Calculated properties

rev-vdW-DF2 run on OsCl4 (Cmmm) finished: maximum atom-resolved spin moment = 1.273 μ_B
HISS run on CsNpCuS3 (Cmcm) finished: net magnetic moment μ = 0.50 Bohr magnetons per atom
PBEsol run on Sc₂AgGa₂ (P4/mbm, no. 127) finished: mean density of states in a window of roughly ±0.2 eV centred on EF = 0.632 states/eV per atom, polycrystalline shear modulus in the Voigt-Reuss-Hill approximation = 56.01 GPa, VRH-averaged elastic modulus E = 139.7 GPa, elastic modulus C11 = 164.6 GPa, elastic modulus C12 = 52.34 GPa, elastic modulus C13 = 69.92 GPa
r²SCAN run on CuCo5 (Cmmm), +0.75% biaxial strain in the (100) plane finished: unit-cell parameter a = 3.578 angstrom, length of lattice vector b = 10.13 angstrom, length of lattice vector c = 3.643 angstrom, crystallographic density Dx = 9.006 g/cm3, mean nearest-neighbour (NN) spacing = 2.444 angstrom, shortest Co–neighbor distance in the first coordination shell = 2.411 angstrom
PET-OMat-S (machine-learned potential) run on SrBaAs (I4/mmm, no. 139) finished: bulk modulus B = 25 GPa
PBEsol run on Sb₂InSn (P4/mmm, no. 123), ε_biax = -3% in the (001) plane, all other strains zero finished: average in-plane stress (σxx + σyy)/2 (tensile > 0) = -6.029 GPa
r2SCAN+D3(BJ) run on C₈H₂₆Al₂N₄ (P1̄, no. 2), at 3 GPa (remark: doubtful) finished: harmonic mean of the directional hole effective masses = 3.036 mₑ
PBEsol run on In₅P₂Bi₂Sb (C2, no. 5) finished: average volume per atom = 31.4 Å³ per atom
OFR2 run on FeCo₂Ni₂Pt (Amm2, no. 38), Amm2 configuration, 71% heteroatomic pairs (remark: doubtful: it includes the strain energy of another functional's geometry) finished: relative energy E_rel (reference: Cm ordering) = -0.527 meV/atom
PET-OMat-S (machine-learned potential) run on L12 TiNi₃ finished: average volume per atom = 11.7 Å³ per atom; vs measured: TiNi3 (P63/mmc): volume = 11.67 Å³/atom (diffraction)
PBEsol run on Cr₆CSe₂ (C2/m, no. 12), with the lattice vectors of Ti₆CSe₂ (remark: doubtful) finished: mean density of states in a window of roughly ±0.2 eV centred on EF = 0.877 states/eV per atom, spin polarization around the Fermi energy = 23.93 %, maximum atom-resolved spin moment = 2.433 μ_B
HSE06 run on CdHgZn₂S₄ (Pm, no. 6), with the lattice vectors of CdHgZn₂Se₄ finished: calculated band-gap energy = 1.56 eV
r²SCAN run on MnGeSe₄ (C2/m, no. 12) finished: mean density of states in a window of roughly ±0.2 eV centred on EF = 0.217 states/eV per atom, spin polarization around the Fermi energy = 18.20 %, maximum atom-resolved spin moment = 3.261 μ_B
PBEsol run on La₂FeAlSe₆ (Fm3̄m, no. 225) finished: average volume per atom = 22.3 Å³ per atom
PET-OMat-S (machine-learned potential) run on ZnSn₄Se₅ (R3̄m, no. 166) finished: lowest zone-center optical phonon frequency (negative if imaginary) = -50.34 cm-1
BLYP run on Sr₂IrPtSi₂ (P4̄m2, no. 115) finished: mean density of states in a window of roughly ±0.2 eV centred on EF = 0.389 states/eV per atom, polycrystalline shear modulus in the Voigt-Reuss-Hill approximation = 27.61 GPa, VRH-averaged elastic modulus E = 64.80 GPa, elastic modulus C11 = 106.5 GPa, elastic modulus C12 = 36.22 GPa, elastic modulus C13 = 19.21 GPa
HSE06@PBE run on tin(II) sulfide, sheet finished: calculated smallest direct gap = 1.887 eV
PBEsol run on ordered TaW₀.₅Mo₂.₅ (I4/mmm, no. 139) finished: mean density of states in a window of roughly ±0.2 eV centred on EF = 0.494 states/eV per atom, polycrystalline shear modulus in the Voigt-Reuss-Hill approximation = 121.5 GPa, VRH-averaged elastic modulus E = 316.9 GPa, elastic modulus C11 = 421.3 GPa, elastic modulus C12 = 221.6 GPa, elastic modulus C13 = 166.8 GPa
PBEsol run on Mg6Te5Se (C2/m) finished: calculated smallest direct gap = 0.526 eV
TM run on MgFePdPt (Pmma), Pmma order with 100% unlike pairs finished: net magnetic moment μ = 0.88 Bohr magnetons per atom
SevenNet-0 (machine-learned potential) run on TaNbSi₃C₅ (P3m1, no. 156), under uniaxial strain of +2% in the [11̄00] direction finished: average volume per atom = 11.9 Å³ per atom
r²SCAN run on VPtAl (P63/mmc), no spin finished: average volume per atom = 14.3 Å³ per atom
rev-vdW-DF2 run on ZrTe2 (P63mc), +2.4% uniaxial strain along [11-20] finished: average volume per atom = 31.0 Å³ per atom
r²SCAN run on CaRuN₃ (Cmcm, no. 63) (remark: doubtful) finished: formation energy = -0.28 eV per atom